Computed values

According to PBEsol, ordered Ga0.5Al0.5P (P3m1) has a V/N of 20 Å3/atom.
According to PBEsol, KNa3Cl4 (Pm-3m) has a Hill shear modulus of 13.14 GPa, an isotropic Young's modulus in the Voigt–Reuss–Hill (VRH) scheme of 33.21 GPa, a maximum zone-centre vibrational frequency of the computational cell of 236.8 cm^-1, an alloy formation enthalpy from the Fm-3m parent compounds NaCl and KCl of 36.96 meV per atom, a νH of 0.263 and an aggregate compressional wave velocity VP of 4.398 km/s.
At the r2SCAN level, cubic Sc3In shows a mean density of states in a window of roughly ±0.2 eV centred on EF of 1.784 states/eV per atom, an average electron speed at the Fermi level of 1.932 10⁵ m/s, a Drude plasma energy ħω_p averaged over directions of 3.298 eV and a bulk resistivity × MFP, directional mean of 11.02 10⁻¹⁶ Ω m².
At the PBE level, AlBP2 (P3m1) (-1.5% uniaxial deformation along [1-100]) shows a strain energy of 2.089 meV per atom and a longitudinal stress in uniaxial tension (+) or compression (−) of -2.758 GPa.
At the PET-OMat-S (machine-learned potential) level, V2CN (P-6m2) shows a formation energy from the elements of -0.8 eV per atom.
At the PBEsol level, ordered Ga0.5Al0.5Sb (P-4m2) (+1.2% (001) biaxial strain) shows a single-crystal elastic constant C13 of 37.27 GPa, a single-crystal elastic constant C33 of 74.82 GPa, a single-crystal elastic constant C44 of 38.17 GPa, a strain energy of 1.852 meV per atom, an avg. in-plane stress (+ = tension) of 0.979 GPa and a νH of 0.252.
According to HSE06, wurtzite boron phosphide (at a pressure of 1.5 GPa) has a calculated band-gap energy of 1.6 eV. Measurements on BP (adamantine, F-43m) at ambient pressure find a band gap of 2.0 eV (300 K).
According to r2SCAN, β-brass (CuZn) (Pm-3m) (-1% biaxial strain in the (111) plane) has a lowest zone-center optical phonon frequency (negative if imaginary) of 205.1 cm^-1, a phonon-limited basal-plane resistivity at 300 K of 3.746 micro-ohm cm, a phonon-limited resistivity along the c axis at 300 K of 3.815 micro-ohm cm, a λe-ph of 0.287 and an electron mean free path at 300 K of 19.50 nm. When unstrained CuZn (Pm-3m) is measured, the resistivity is 5 μΩ cm. When unstrained CuZn (β, Pm-3m) is measured, the resistivity is 4 μΩ cm (298 K, ordered, approximate, read from composition curve).
According to PBEsol, zinc-blende cadmium sulphide has a K0 of 61 GPa. When CdS (hexagonal, P63mc) is measured, the bulk modulus is 59 GPa (polycrystal, 293 K).
According to HSE06@PBE, NaInO2 (R-3m) has a calculated band-gap energy of 3.5 eV. Measurements on it find a band gap of 3.9 eV (rhombohedral delafossite, powder, diffuse reflectance spectroscopy).
At the GW (G0W0 from PBE) level, half-Heusler TiNiGe (F-43m) (at a pressure of 12 GPa) shows a calculated lowest direct bandgap of 2.182 eV.
At the r2SCAN level, HfNbN2 (P-6m2) shows a ΘD (elastic) of 585.5 K.
At the GW (G0W0 from PBEsol) level, cubic perovskite cesium calcium fluoride shows a calculated lowest direct bandgap of 10.45 eV.
According to PBEsol, ZrWGe2 (P-6m2) has a ρ0λ within the basal plane of 9.853 10⁻¹⁶ Ω m² and a ρλ along the c-axis of 11.41 10⁻¹⁶ Ω m².
According to LDA, hexagonal Ni3Sn has a V/N of 12 Å3/atom. Experimentally, it has a volume of 12.89 Å³/atom (diffraction).
At the r2SCAN level, ordered Ti0.5Hf0.5C (I4_1/amd) shows a V/N of 11 Å3/atom.